Simulation summary

CsRbBi2S4 (space group C2), +1.2% shear strain between [100] and [010] by RS-DDH => computed minimum direct band gap 3.340 eV
niobium(II) oxide (space group Pm-3m), +1% uniaxial strain along [111], other dimensions held by DFT (r2SCAN) => ab-plane electron-phonon resistivity at 300 K 19.32 micro-ohm cm, phonon-limited resistivity along the c axis at 300 K 19.69 micro-ohm cm, electron-phonon coupling constant λ 0.532, electron mean free path at 300 K 7.854 nm [experiment: unstrained NbO (NaCl type, Pm-3m): resistivity 13 μΩ cm (300 K); unstrained NbO (Pm-3m): resistivity 21 μΩ cm (295 K)]
FeNi4Ge3 (space group P4/mmm) by DFT-PBEsol => density 8.715 g/cm3, mean NN distance 2.494 Å, lattice parameter along the a axis 3.013 Å, unit cell dimension c 10.67 Å, average Ni-site bond length (14 nearest neighbors) 2.679 Å
Heusler Co2MnGa (space group Fm-3m) by DFT (LDA) => heat of formation -0.22 eV per atom [experiment: formation enthalpy -120 kJ/mol (powder, 298 K, high-temperature direct synthesis calorimetry)]
GaAsS4 (space group I-4) by DFT (LDA) (remark: doubtful: it relaxed to a cell whose proportions differ from the given one's by over 8%) => reciprocal of the direction-averaged inverse hole effective mass 0.718 m_0, Voigt–Reuss–Hill shear modulus 17.99 GPa, Hill Young's modulus E_H 44.44 GPa, elastic modulus C11 46.26 GPa, elastic modulus C12 5.12 GPa
CsNaTiO3 (space group Cmcm) by r²SCANh => computed bandgap 4.87 eV
IrRhZnAl (space group F-43m), -2.4% biaxial strain in the (110) plane, other dimensions held by hybrid DFT (HSE06) (remark: without LO-TO splitting) => highest Γ-point phonon frequency 357 cm^-1
NiCoS2 (space group P-4m2) by hybrid DFT (HSE06) => net magnetic moment μ 0.25 μB/atom
Li2Sr2PSb (space group P-6m2) by DFT-PBEsol => cell volume per atom 24.5 A^3/atom
wurtzite CdTe (space group P63mc) by hybrid DFT (HSE06) => lowest ω_opt(Γ) (< 0 if imaginary) 30.34 cm^-1
CdMg3O4 (space group P-4m2) by hybrid DFT (HSE06) (remark: without LO-TO splitting) => highest Γ-point phonon frequency 640 cm^-1
TiRu2Pt2Al3 (space group P4mm) by hybrid DFT (HSE06) => computed bandgap 0.00 eV
BaSrCa2O2Te2 (space group P3m1) by CHGNet 0.3.0 (machine-learned potential) => cell volume per atom 30.0 A^3/atom
HfTaSi (space group Fmmm) by DFT-PBEsol => compression modulus 185 GPa
BaCu2O3 (space group Cmmm) by SevenNet-0 (machine-learned potential) => cell volume per atom 15.5 A^3/atom
RhPb2 (space group I4/mcm) by DFT (r2SCAN) (remark: without LO-TO splitting) => highest Γ-point phonon frequency 170 cm^-1